Simulation summary

When BaSrEr2Se3S2 in Cmc21 is calculated with GGA-PBE, the V/N is 28.2 Å³/atom.

When SrMnOF4 in Imma is calculated with r²SCAN+U, the formation enthalpy is -3.08 eV per atom.

When Pd8In2Se in P4/mmm is calculated with r²SCAN, the magnetic moment per atom is 0.00 μ_B/atom.

When IrRbCl6 in R-3, #148 is calculated with r²SCAN+rVV10, the V/N is 24.9 Å³/atom.

We ran r²SCAN on U2PN5 in Cmc21, #36 and found that its largest local moment is 0.92 μ_B, its saturation magnetic polarisation J_s is 0.24 T and its ferromagnetic stabilization energy relative to the lowest competing magnetic order is 1 meV per magnetic atom.

When Pt4KSiAs2 in P4/mmm, #123 is calculated with r²SCAN, the D_calc is 10.42 g cm⁻³, the cohesive energy is 4.85 eV per atom and the electronic density of states at the Fermi level N(E_F) is 0.39 per eV per atom.

We ran HSE on CaAlZrF9 in P1 and found that its formation enthalpy is -3.87 eV per atom.

We ran r²SCAN on HgSeS2 in C2/c and found that its D_calc is 5.56 g cm⁻³, its energy relative to the most stable decomposition products is 94 meV per atom and its cohesive energy is 2.26 eV per atom.

When MgLi2O2 in Fdd2, #43 is calculated with r²SCANh, the V/N is 9.8 Å³/atom.

We ran r²SCAN on copper(II) nitrate in P21/c, #14 and found that its D_calc is 2.49 g cm⁻³, its energy relative to the most stable decomposition products is 31 meV per atom and its cohesive energy is 3.73 eV per atom.

We ran r²SCAN+rVV10 on Be2NiMnP in P4/nmm, #129 and found that its V/N is 10.5 Å³/atom.

We ran GGA-PBE on HgAs2O6 in P-31m, #162 and found that its formation enthalpy is -0.98 eV per atom.

When Si2H5Cl2 in P1, #1 is calculated with r²SCAN+D4, the magnetic moment per atom is 0.00 μ_B/atom.

When BeCo2Zr in Fm-3m, #225 is calculated with r²SCAN, the formation enthalpy is -0.14 eV per atom.

When Bi2Ag3LiO6 in C2, #5 is calculated with DD-r²SCANH with spin-orbit coupling, the energy by which the lowest direct gap exceeds the band gap with the DD-r2SCANH functional is 0.19 eV.

We ran GGA-PBE on Ni6Mn3Se4S4 in R3m and found that its shear modulus G is 47 GPa and its E is 120 GPa.

When cadmium disulfate in P21, #4 is calculated with r²SCAN, the D_calc is 3.16 g cm⁻³, the energy relative to the most stable decomposition products is 6 meV per atom and the cohesive energy is 4.10 eV per atom.

We ran r²SCAN+U on MnV2O5 in C2/c and found that its V/N is 11.6 Å³/atom.

Experiment gives NaSCN (Pnma) a volume of 19.36 Å³/atom (diffraction). When NaSCN in Pnma is calculated with r²SCAN, the V/N is 18.8 Å³/atom.

We ran r²SCAN+rVV10 on K3TaS4 in Pnma and found that its formation enthalpy is -1.48 eV per atom.

When NbCuBa2O6 in I4/mmm, #139 (spin polarization neglected) is calculated with r²SCAN, the D_calc is 6.44 g cm⁻³, the cohesive energy is 5.66 eV per atom and the electronic density of states at the Fermi level N(E_F) is 0.119 per eV per atom.

When KAuS in Cmcm is calculated with derived from G₀W₀@HSE06, the G0W0 correction to the HSE06 band gap is 0.87 eV.

We ran the Bethe-Salpeter equation (on r²SCAN's bands) on MgBa2Cl6 in P21/c, #14 (gap: HSE06) and found that its Bethe-Salpeter binding energy E_b of the first singlet exciton is 1.107 eV, its energy of the first bright exciton relative to the lowest singlet exciton is 8 meV, its total oscillator strength of the lowest bright exciton is 0.23 per nm³, its lowest bright exciton oscillator strength for optimally polarised light is 0.7 per nm³ and its singlet–triplet exchange splitting of the lowest exciton is 81.6 meV.

We ran r²SCAN on Zn3Co12Fe2La2 in R3m, #160 and found that its calculated band gap is 0.00 eV.

When ZnEuSiS4 in Ama2, #40 is calculated with GGA-PBE, the D_calc is 3.87 g cm⁻³, the energy relative to the most stable decomposition products is 1 meV per atom and the cohesive energy is 3.99 eV per atom.

When BiEuO4 in Fddd, #70 is calculated with r²SCAN+rVV10, the formation enthalpy is -1.91 eV per atom.

We ran r²SCAN on Cr4O5 in I-4m2, #119 and found that its D_calc is 5.07 g cm⁻³, its energy relative to the most stable decomposition products is 201 meV per atom, its cohesive energy is 5.18 eV per atom and its electronic density of states at the Fermi level N(E_F) is 0.43 per eV per atom.

We ran r²SCAN on CoFeP2 in Pmc21, #26 and found that its V/N is 11.3 Å³/atom.

We ran GGA-PBE on GdHSe in P-6m2, #187 and found that its largest local moment is 6.78 μ_B, its saturation magnetic polarisation J_s is 0.00 T and its ferromagnetic stabilization energy relative to the lowest competing magnetic order is -4 meV per magnetic atom.

When PdSe6Cl2 in P21/c is calculated with r²SCAN, the high-frequency dielectric constant ε_∞ (r2SCAN) is 7.07.

When CoWB in P-62m, #189 (spin polarization neglected) is calculated with r²SCAN, the formation enthalpy is -0.26 eV per atom.

We ran r²SCAN on PdCuBa2O4 in C2/m, #12 and found that its D_calc is 6.30 g cm⁻³, its energy relative to the most stable decomposition products is 3 meV per atom and its cohesive energy is 4.76 eV per atom.